First-principles data

compound & space group & system & functional & remark & result & experiment \\
\hline
(10$\bar{1}$0)-oriented trigonal AlGa$_{5}$N$_{6}$ surface & P31m & 4.8 Å thick & r2SCAN & - & computed E$_{gap}$ 1.70 eV & - \\
(001)-oriented rock-salt niobium carbide surface & - & 11.1 Å thick & SevenNet-l3i5 (machine-learned potential) & - & surface energy γ 1.58 J/m^2 & NbC (Fm-3m): mean surface energy = 2.35 J/m² \\
(001)-oriented monoclinic CoIrSi$_{2}$ surface & P2$_{1}$ & 13.7 Å thick & PBEsol & - & mean nearest-neighbour distance 2.345 Å; film thickness measured between the outermost atomic centers 12.07 Å; closest atom–atom distance 2.279 Å & - \\
tetragonal PdS (palladium sulfide) & P4$_{2}$/mmc & - & r2SCAN+rVV10 & - & mean atomic volume 18.6 Å3/atom & PdS (P42/m): volume = 17.08 Å³/atom (diffraction) \\
monoclinic BiAu$_{2}$Ag$_{2}$K$_{8}$Sb$_{3}$ & Cm & - & PBE & - & mean atomic volume 35.4 Å3/atom & - \\
rock-salt cadmium sulfide & Fm$\bar{3}$m & Zn substitutional on Cd (ZnCd), 1 in every 16 substituted & HSE06@PBE & - & computed widest band gap in the vicinity of the Fermi level 1.097 eV; computed energy of the lowest unoccupied state relative to the highest occupied state 1.097 eV & undoped CdS (phase not stated): band gap = 2.4 eV (bulk crystal) \\
(10$\bar{1}$0)-oriented trigonal ordered W$_{0.5}$Mo$_{0.5}$N surface & P$\bar{3}$m1 & 4.9 Å thick & r2SCAN+D3(BJ) & doubtful & density of states N(E) averaged over approximately E$_{F}$ ± 0.2 eV 0.360 states/eV per atom & - \\
AuInSn & I4mm & (110) surface, 7.0 Å film & PET-MAD-S 1.6 (machine-learned potential) & - & surface energy γ 0.43 J/m^2 & - \\
monoclinic GeSi$_{6}$ & Cm & neutral Si vacancy (VSi) (site 1 of 12), 42-atom supercell & r2SCAN & - & avg. 1NN radial relaxation around the defect (+ outward, − inward) -0.234 Å; largest displacement of a host atom 0.255 Å & - \\
(11$\bar{2}$0)-oriented rhombohedral Ga$_{2}$CO surface & R3m & 6.6 Å thick & PBEsol & doubtful: the gap is so narrow that the bands may be crossed or inverted & computed E$_{gap}$ 0.13 eV & - \\
VP (vanadium phosphide) & - & (10-10) film, thickness ~8 Å, As replacing the outermost P atoms & PBEsol & doubtful & magnetic moment 0.15 μ_B/atom & - \\
orthorhombic FeB$_{4}$ (iron tetraboride) & Pnnm & (010)-oriented surface, 10.5 Å thick & LDA & - & density of states N(E) averaged over approximately E$_{F}$ ± 0.2 eV 0.305 states/eV per atom & - \\
HfZrO4 & P21 & - & r2SCAN+rVV10 & - & computed widest band gap in the vicinity of the Fermi level 4.181 eV; computed energy of the lowest unoccupied state relative to the highest occupied state 4.181 eV & - \\
(001)-oriented orthorhombic W$_{2}$Ti surface & Fmmm & 6.7 Å thick & EAM (force field) & - & surface energy γ 2.82 J/m^2 & - \\
cubic ordered AlSb$_{0.75}$P$_{0.25}$ & P$\bar{4}$3m & neutral Al self-interstitial ($\mathrm{Al_{i}}$), 32-atom simulation cell, with respect to the elemental phases & PBEsol & - & formation energy 1.40 eV & - \\
(100)-oriented orthorhombic PtZrSi$_{2}$ surface & Pmn2$_{1}$ & 6.1 Å thick & BLYP & - & E$_{vac}$ − E$_{F}$ 3.94 eV & - \\